First-principles data

When NbRh₂Hg (I4/mmm, No. 139) (-1% (001) biaxial strain) is calculated with r2SCAN, the average volume per atom is 15.8 Å3/atom. We ran r2SCAN on Pt₄Pb (I4/m, No. 87) and found that its average volume per atom is 16.8 Å3/atom. We ran PET-MAD-S 1.6 (machine-learned potential) on Pt₃AuAl₈ (Pm3̄m, No. 221) and found that its average volume per atom is 17.4 Å3/atom. We ran HSE06 on Zr₂SeS (Imma, No. 74) and found that its average volume per atom is 19.1 Å3/atom. When Ga5N2PAs2 (Cm) is calculated with PBEsol, the average volume per atom is 17.0 Å3/atom. We ran r²SCAN+rVV10 on 1T-HfS₂ (P3̄m1, No. 164) and found that its average volume per atom is 22.3 Å3/atom. When Ta₂NbRu₆Pt₃ (C2/m, No. 12) (under 6 GPa) is calculated with HSEsol, the average volume per atom is 14.0 Å3/atom. When Co₃Ir (P6̄m2, No. 187) is calculated with r²SCAN+rVV10, the average volume per atom is 11.8 Å3/atom. We ran r2SCAN on V₄SnTe₈ (F4̄3m, No. 216) (remark: doubtful) and found that its average volume per atom is 28.3 Å3/atom. When WCdInF6 (P312) is calculated with PBEsol (remark: doubtful: two programs disagree under PBEsol), the average volume per atom is 20.8 Å3/atom. We ran r²SCAN+rVV10 on Hf₃Ge (Pm3̄m, No. 221) and found that its average volume per atom is 19.5 Å3/atom. We ran PBEsol on Co2NiAl (P4/mmm) and found that its average volume per atom is 11.0 Å3/atom. When cinnabar (HgS) (P3₂21, No. 154) (+1% (0001) biaxial strain) is calculated with rev-vdW-DF2, the average volume per atom is 24.9 Å3/atom. As measured, unstrained HgS (P3221) has a volume of 23.55 Å³/atom (diffraction). When PbCd2S3 (Imm2) is calculated with MS1, the average volume per atom is 28.8 Å3/atom. When Y₃PtGa₃Si₂ (P6̄2m, No. 189) is calculated with r2SCAN, the average volume per atom is 19.3 Å3/atom. We ran PET-MAD-S 1.6 (machine-learned potential) on IrSiS (P21/c) and found that its average volume per atom is 15.9 Å3/atom. We ran PBEsol on Al₂O₃ (P6₃/mmc, No. 194) (under 8 GPa) and found that its average volume per atom is 8.8 Å3/atom. As measured, Al2O3 (R-3c) at ambient pressure has a volume of 8.50 Å³/atom (diffraction). When ZrTi2C (Cmmm) is calculated with LDA, the average volume per atom is 15.0 Å3/atom. When AlIrF₆ (R3̄, No. 148) is calculated with mBEEF, the average volume per atom is 11.6 Å3/atom. We ran LDA on VCr₃ (Fm3̄m, No. 225) and found that its average volume per atom is 11.2 Å3/atom. When BaNi₂P₂ (I4/mmm, No. 139) (under 4.5 GPa) is calculated with HSE06, the average volume per atom is 17.4 Å3/atom. When Ir₂Zn₃ (R3̄m, No. 166) is calculated with HSE06, the average volume per atom is 13.9 Å3/atom. When TiMo2RuN2 (Imm2) is calculated with r²SCAN+SOC, the average volume per atom is 11.7 Å3/atom. When CaNi₂Cd (R3̄m, No. 166) is calculated with r2SCAN, the average volume per atom is 19.6 Å3/atom.